Mn3(PO4)2 (P21/c) by DFT-HSE06 → calculated band gap 4.62 eV
CmCrPo2O (C2/m) by DFT-HSE06 → calculated band gap 0.00 eV
RbLi2PuCl6 (R-3) by DFT-HSE06 → calculated band gap 3.64 eV
Eu3Zr(PO4)4 (Cm) by DFT-r2SCAN → calculated band gap 0.00 eV
Pu2Br4Cl (R-3m) by r²SCAN+rVV10 → calculated band gap 0.00 eV
C11H14OS (P-1) by DFT-HSE06 → calculated band gap 4.14 eV
Ir4Si5 (P-4c2) by DFT-r2SCAN → calculated band gap 0.41 eV
C8H3F2NO (P212121) by DFT-HSE06 → calculated band gap 3.80 eV
Ca3Ta3WN8 (R-3m) by DFT-r2SCAN → calculated band gap 0.00 eV
Ca5VO6 (C2/m) by GW (G0W0 from r²SCAN) → calculated band gap 3.27 eV
HgP2 (Pna21) by DFT-HSE06 → calculated band gap 1.92 eV
BaCuFeF7 (C2) by r²SCAN+U → calculated band gap 2.97 eV
BiSb3Te6 (Cm) by DFT-HSE06 → calculated band gap 0.52 eV; vs measured: BiSb3Te6 (alloy, R-3m): band gap 0.17 eV (FTIR absorption edge)
Mo2Ru5AlB2 (P4/mbm) by DFT-r2SCAN → calculated band gap 0.00 eV
Na2PbPuS4 (P2/m) by DFT-HSE06 → calculated band gap 0.82 eV
ScCrF6 (Fm-3m) by DFT-HSE06 → calculated band gap 5.54 eV
CeYb3S6 (P21/m) by r²SCAN+rVV10 → calculated band gap 0.00 eV
Y5AuTe4 (I4/m) by DFT-HSE06 → calculated band gap 0.00 eV
CsYP2S7 (P21/c) by r²SCAN+rVV10 → calculated band gap 2.99 eV
YbH2P2O7 (C2/c) by DFT-HSE06 → calculated band gap 2.43 eV
MgMn2(PO4)2F2 (P1) by DFT-HSE06 → calculated band gap 3.21 eV
AgGaAl2 (C2/c) by DFT-r2SCAN → calculated band gap 0.00 eV
B4CO4 (I-4) by DFT-HSE06 → calculated band gap 7.04 eV
Na4ThW4O16 (I41/a) by DFT-HSE06 → calculated band gap 6.21 eV
K3Y2PuO6 (C2/m) by DFT-HSE06 → calculated band gap 2.84 eV
K3Li2AuF9 (C2/m) by DFT-HSE06 → calculated band gap 2.01 eV
MnPd3Cu4 (Immm) by DFT-r2SCAN → calculated band gap 0.00 eV
Ca2RuN3 (Cmce) by DFT-HSE06 → calculated band gap 0.00 eV
Pd2AgAu3 (P4/mmm) by DFT-r2SCAN → calculated band gap 0.00 eV
Na4P2S6 (C2/m) by GW (G0W0 from r²SCAN) → calculated band gap 4.89 eV
C5H6N2O5 (P-1) by DFT-HSE06 → calculated band gap 3.53 eV
Rb2Ni2PtSe4 (Fmmm) by DFT-HSE06 → calculated band gap 1.75 eV